When ReOs (#51) is calculated with SG4, the DOS near E_F (about ±0.4 eV) is 0.654 states/eV per atom and the mixing enthalpy (reference states: Re and Os, both in space group P63/mmc) is -96.74 meV atom⁻¹.
When NiAu₂AgIn (#156) is calculated with TM (remark: doubtful: it includes the strain energy of another functional's geometry), the enthalpy of formation is 0.1 eV per atom.
When MgGa4O7 (C2/c) is calculated with r²SCAN, the lowest zone-centre optic mode frequency (negative when imaginary) is 78.24 cm⁻¹, the one-third of the trace of the high-frequency dielectric tensor is 3.215 and the directionally averaged long-wavelength refractive index is 1.793.
When Ir₄In₄AlB (#12) is calculated with MACE-MPA-0 (machine-learned potential), the B_0 is 141 GPa.
We ran r²SCAN on Y2ScInO (P4/mmm) and found that its a is 4.805 Å, its c-axis length is 4.422 Å, its ρ_calc is 5.751 g cm⁻³ and its average nearest-neighbour interatomic distance is 2.498 Å.
When Be2SeS (Cmmm) is calculated with GGA-PBEsol, the static k value is 7.
When Pt2Cu2InSn (I4mm) is calculated with HSE, the enthalpy of formation is -0.4 eV per atom.
We ran HSE on CaIn2SiGe (C2/m) and found that its average volume per atom is 25 Å3/atom.
In experiments on unstrained Si (Ia-3), the volume is 18.26 Å³/atom (diffraction). We ran r2SCANh on silicon (#206) (+1.5% uniaxial strain along [001]) and found that its average volume per atom is 18 Å3/atom.
We ran OFR2 on Rb₂In₂PbSn (#99) and found that its average volume per atom is 36 Å3/atom.
When Sr₂CaAg (#99) is calculated with r2SCAN+rVV10, the DOS near E_F (about ±0.2 eV) is 0.912 states/eV per atom.
We ran rVV10 on Hf₂Ti₂Se₃S₅ (#1) and found that its average volume per atom is 22 Å3/atom.